We ran rVV10 on monazite neodymium phosphate and found that its V/N is 12.6 Å^3/atom. Experiment gives it a volume of 12.14 Å³/atom (diffraction). When chromium tribromide (R-3) is calculated with optB86b-vdW, the net magnetic moment μ is 0.75 μ_B/atom. Experimentally, it has a saturation moment per atom of 0.75 μB. We ran rev-vdW-DF2 on trirutile nickel tantalate and found that its spin magnetic moment of Ni is 1.53 μB. Measurements on it find an ordered moment of 1.6 μB (for Ni, 1.5 K, neutron powder diffraction). When rock-salt rubidium iodide (Fm-3m) is calculated with vdW-DF-cx, the longitudinal acoustic velocity (v_L) is 2.21 km s⁻¹, the transverse elastic wave velocity is 1.21 km s⁻¹ and the T_D is 101 K. Experimentally, it has a longitudinal speed of sound of 2.231 km/s (NaCl structure, polycrystal, derived from elastic constants and density, VRH average), a transverse speed of sound of 1.198 km/s (298 K) and a Debye temperature of 106 K (NaCl type, calorimetric). We ran GGA-PBE on La4InSbS9 (P41212) and found that its V/N is 25.6 Å^3/atom. Experimentally, it has a volume of 24.90 Å³/atom (293 K, diffraction). We ran LAK on tetratitanium heptoxide (P-1) and found that its formation enthalpy is -3.29 eV atom⁻¹. Measurements on it find a formation enthalpy of -3404.5 kJ/mol (single crystal, 298.15 K, 3rd law equilibria). When zinc-blende ZnSe is calculated with revPBE (remark: of the electrons alone, at long wavelengths), the refractive index is 2.69 and the Δn is 0.000. In experiments on it, the refractive index is 2.6 (cubic, single crystal, at 633 nm). We ran GGA-PBE on 2H-molybdenum diselenide and found that its clamped-ion dielectric permittivity ε(∞) is 11.0. As measured, MoSe2 (P63/mmc) has an electronic permittivity of 17.1 (2H, in the basal plane, infrared reflectivity). We ran r2SCAN+D3 on hexagonal Laves phase zirconium dialuminide and found that its lattice constant a is 5.256 Å and its length of lattice vector c is 8.682 Å. In experiments on it, a = 5.282, c = 8.748 Å (Zn2Mg type). When GdRu2 (P63/mmc) is calculated with rVV10, the lattice constant a is 5.315 Å and the length of lattice vector c is 9.070 Å. As measured, it has a = 5.271, c = 8.904 Å (MgZn2 type). When chalcopyrite zinc germanium phosphide (I-42d) (on the r2SCAN structure) is calculated with HSE, the calculated energy gap is 1.89 eV. Experiment gives it a band gap of 2.2 eV. We ran MS2 on antimony selenoiodide (Pnma) and found that its formation enthalpy is -0.31 eV atom⁻¹. Experiment gives it a formation enthalpy of -22.3 kcal/mol, or -0.322 eV/atom (vapour pressure measurement).